First-principles data

DFT-PBE run on Zn₃SeTe₂ (P-3m1) finished: density ρ = 6.530 g/cm3, mean nearest-neighbour distance = 2.791 Å, cell parameter a = 3.961 Å, lattice constant c = 9.925 Å, average nearest-neighbor distance at the 6-coordinate Zn site = 2.824 Å
DFT-PBEsol run on PbO, two-dimensional crystal, ε_biax = +1% in plane finished: calculated smallest direct gap = 2.889 eV
DFT-r2SCAN run on Nb5C2N3 (R-3m) finished: enthalpy of formation = -1.0 eV/atom
MACE-MPA-0 (machine-learned potential) run on TaNb₄CN₄ (P3m1) finished: enthalpy of formation = -0.9 eV/atom
DFT-PBE run on Ga6AlSb7 (R3m) finished: cell parameter a = 4.399 Å, lattice constant c = 75.37 Å, density ρ = 5.118 g/cm3, mean nearest-neighbour distance = 2.692 Å
MACE-MPA-0+D3(BJ) (machine-learned potential) run on Rh2O3 (R-3c), +1.5% biaxial strain in the (10-10) plane finished: strain-induced change in total energy = 4.372 meV/atom, average in-plane stress (tensile positive) = 4.276 GPa
DFT-PBE run on cubic HfO₂ (Fm-3m) (remark: doubtful) finished: mean nearest-neighbour distance = 2.201 Å, cell parameter a = 5.083 Å, average nearest-neighbor distance at the 8-coordinate Hf site = 2.201 Å [experiment: a = 5.11 Å (cubic)]
DFT-PBEsol run on NbMnB₄ (Pmmm), uniaxial [010] strain of +1.5% finished: average volume per atom = 8 Å³ per atom
DFT-PBEsol run on SnSi₅C₆ (Cm) finished: calculated smallest direct gap = 2.441 eV
DFT-PBEsol run on CuPt-ordered In₀.₅Ga₀.₅P (R3m) finished: average volume per atom = 23 Å³ per atom
WC run on BaPbF₆ (R-3m) (remark: doubtful: it includes the strain energy of another functional's geometry) finished: enthalpy of formation = -2.7 eV/atom
DFT-PBE run on Ba₃AsBi (P6₃/mmc) finished: enthalpy of formation = -0.8 eV/atom
PBEsol+D3(BJ) run on tetragonal KSbF₆ (P4₂/mcm), under 10 GPa pressure finished: conduction-band effective mass = 0.85 m0
PBE+U run on YAgCr₂O₆ (Pmn2₁) finished: enthalpy of formation = -2.2 eV/atom
PET-OMat-S (machine-learned potential) run on AuCuSnBi (P3m1) (remark: without LO-TO splitting) finished: highest phonon wavenumber at q = 0 (without LO–TO splitting) = 187 cm-1
GW (G0W0@PBE) run on InGaAlP3 (P3m1), -1.5% uniaxial strain along [1-100] finished: calculated smallest direct gap = 1.616 eV
DFT-PBE run on RuCo₃Si₄ (R3), +1.5% equibiaxial strain in (0001), other strain components zero finished: density of states N(E) averaged over approximately EF ± 0.2 eV = 0.582 states/eV per atom, spin polarisation near the Fermi level = -53.76 %, maximum atom-resolved spin moment = 0.302 μB, average in-plane stress (tensile positive) = 6.657 GPa
PBEsol+D3(BJ) run on CuCa2GaSe4 (I-42m) finished: average volume per atom = 27 Å³ per atom
DFT-PBEsol run on Pt3CdO6 (Cmmm) finished: average volume per atom = 12 Å³ per atom
DFT-PBE run on BaLaGaO₄ (I4mm), uniaxial [001] strain of +1.5% finished: cell parameter a = 3.956 Å, lattice constant c = 13.19 Å, density ρ = 6.596 g/cm3, minimum first-shell coordination distance d_min of O = 1.978 Å, average transverse strain = -0.386 %
DFT-PBE run on Ga₃V₃N₈ (P-6) (remark: doubtful: the gap is so narrow that the bands may be crossed or inverted) finished: calculated band-gap energy = 0.1 eV
DFT (LDA) run on ReSSe, two-dimensional crystal finished: WF = 4.7 eV
DFT-PBEsol run on SnGe₂SeTe₂ (P-3m1) finished: enthalpy of formation = -0.2 eV/atom
GFN1-xTB (tight binding) run on CSi₇ (R3m) finished: density of states N(E) averaged over approximately EF ± 0.2 eV = 0.060 states/eV per atom
PBE+D4 run on CaZnCl4, sheet, +3% biaxial strain in its plane finished: calculated smallest direct gap = 4.154 eV
WC run on MgZnO2 (Pmn21), -1% uniaxial strain along [010] finished: calculated smallest direct gap = 1.724 eV [experiment: MgZnO2 (alloy, P63mc): band gap 4.5 eV (film)]
PBEsol+SOC run on Mo2FeB2 (P4/mbm) finished: magnetic moment = 0.3 μB per atom
r2SCAN+SOC run on SbTaSe₄ (Cmmm) (remark: doubtful: it includes the strain energy of another functional's geometry) finished: enthalpy of formation = -0.4 eV/atom
DFT (LDA) run on LiBaP (P-62m) finished: enthalpy of formation = -0.9 eV/atom
DFT-PBEsol run on Li₁₂Au₄SO₁₁ (Amm2) finished: orientationally averaged effective hole mass (harmonic average) = 1.771 m0
DFT (LDA) run on AlN (Fm-3m) finished: average volume per atom = 8 Å³ per atom [experiment: AlN (P63mc): volume 10.43 Å³/atom (diffraction)]
PET-OMat-S (machine-learned potential) run on half-Heusler ScNiSb finished: bulk elastic modulus = 104 GPa